Calculated properties

With r2SCAN, we obtain for DyHf15C16 (dysprosium hafnium carbide) (Im-3m) a formation energy per atom of -1.02 eV per atom.
With r2SCAN, we obtain for uranyl divanadate (U2V2O11) (P21/c) an optical dielectric constant calculated with r2SCAN of 3.83.
With r2SCAN, we obtain for Na2Ti4O9 (P-3c1) a formation energy per atom of -3.08 eV per atom.
With r2SCAN+rVV10, we obtain for a (001)-oriented Ag2HO4V surface (P21) an E_surf of 0.33 J/m².
Calculations on In5Bi2Te (indium bismuth telluride) (Cm) with r2SCAN+rVV10 yield a crystallographic density Dx of 8.02 g cm⁻³, an energy relative to the most stable decomposition products of 45 meV per atom, an atomization energy per atom of 2.69 eV per atom and a density of states at the Fermi level of 0.43 per eV per atom.
Calculations on Co4Cu3Hf4Sb4Sc3Sn3 (Imm2) with r2SCAN yield a calculated min. direct gap of 0.34 eV.
With r2SCAN, we obtain for Pd7RhS8 (palladium rhodium sulfide) (P-4) a maximum on-site magnetic moment of 0.60 Bohr magnetons, a saturation magnetization of 0.00 T and a min(E_non-FM) − EFM of -22.4 meV per magnetic atom.
With DD-RSH-CAM with spin-orbit coupling, we obtain for InGaS2 (indium gallium sulfide) (Pmn21) a calculated smallest vertical gap relative to the band gap Eg, both from DD-RSH-CAM of 0.27 eV.
Calculations on Ca15GeNaO64Y31 (Cm) with r2SCAN yield a crystallographic density Dx of 4.24 g cm⁻³, an energy relative to the most stable decomposition products of 73 meV per atom and an atomization energy per atom of 6.63 eV per atom.
With r2SCAN, we obtain for cadmium hydroxybromide (Cd(OH)Br) (P-3m1) a formation energy per atom of -1.07 eV per atom.
Calculations on Bi2Cd3OF10 (P1) with r2SCAN+rVV10 yield a bulk modulus B0 of 70 GPa.
In the lab, CrB (Cmcm) shows a density of 6.17 g/cm³ (orthorhombic). Calculations on orthorhombic chromium monoboride with r2SCAN yield a crystallographic density Dx of 6.30 g cm⁻³, an atomization energy per atom of 5.24 eV per atom and a density of states at the Fermi level of 0.528 per eV per atom.
With r2SCAN+U, we obtain for SrCdFeGaO5 (P212121) a magnetization M of 0.00 Bohr magnetons per atom.
With PBEsol, we obtain for the (114) surface of LuIr2B2 (lutetium iridium boride) (I4/mmm) an electron work function of 4.03 eV.
Calculations on Zr4Hg2C3 (zirconium mercury carbide) (P-3m1) with r2SCAN yield a crystallographic density Dx of 9.09 g cm⁻³, an energy relative to the most stable decomposition products of -17 meV per atom, an atomization energy per atom of 5.97 eV per atom and a density of states at the Fermi level of 0.19 per eV per atom.
With r2SCAN, we obtain for Ni5Sb4O15 (P-3) (remark: the magnetic order is undecided) a maximum on-site magnetic moment of 1.66 Bohr magnetons, a saturation magnetization of 0.00 T, an absolute spin polarisation at the Fermi level of 0.00 % and a min(E_non-FM) − EFM of -6 meV per magnetic atom.
With r2SCAN+U, we obtain for Co35BO35N (Pm) a bulk modulus B0 of 146 GPa.
Calculations on GaLi4NbS8Zn2 (P-42m) with r2SCAN yield a formation energy per atom of -1.12 eV per atom.
With r2SCAN+rVV10, we obtain for IrPSe (P213) a shear modulus of elasticity of 127 GPa and an elastic modulus (E) of 312 GPa.
Calculations on AlBaLaO5Sr (Ima2) with PBEsol ΔSCF, scaled to measurement yield an est. first 4f-to-5d transition energy of Ce(III) in absorption of 2.85 eV.
In experiments on LaCoO3 (R-3c), the Young's modulus is 83 GPa (ceramic). With r2SCAN+U, we obtain for LaCoO3 (P-1) a shear modulus of elasticity of 75 GPa and an elastic modulus (E) of 198 GPa.
With r2SCAN, we obtain for the (101) surface of La2Si (lanthanum silicide) (I4/mcm) an electron work function of 2.43 eV.
Calculations on the (103) surface of Cu4Zn intermetallic (I4/mmm) with r2SCAN+rVV10 yield an electron work function of 4.71 eV.
As measured, Pd3B (Pnma) has a density of 10.925 g/cm³ (X-ray). With r2SCAN, we obtain for Pd3B (R-3c) a crystallographic density Dx of 10.37 g cm⁻³, an atomization energy per atom of 4.90 eV per atom and a density of states at the Fermi level of 0.273 per eV per atom.
Calculations on the (110) surface of ScHfRu2 intermetallic (Fm-3m) with r2SCAN yield an electron work function of 4.20 eV.
Calculations on BC7Na (Pm) with r2SCAN yield a magnetization M of 0.00 Bohr magnetons per atom.
Calculations on O6SiTh2 (C2/c) with r2SCAN yield a magnetization M of 0.00 Bohr magnetons per atom.
With r2SCAN+rVV10, we obtain for VO(NO3)3 (P21/c) a shear modulus of elasticity of 5 GPa and an elastic modulus (E) of 14 GPa.
Calculations on AlAtPo (Pnma) with r2SCAN+rVV10 yield a crystallographic density Dx of 6.42 g cm⁻³ and an energy relative to the most stable decomposition products of -31 meV per atom.
Calculations on Sc2WN4 (Pnma) with HSEsol yield a magnetization M of 0.00 Bohr magnetons per atom.
With HSE06, we obtain for Ca2FeGaO6 (calcium iron gallium oxide) (P21/c) a calculated min. direct gap of 2.09 eV.
Calculations on LaYPd6 intermetallic (P4/mmm) with r2SCAN yield a formation energy per atom of -0.85 eV per atom.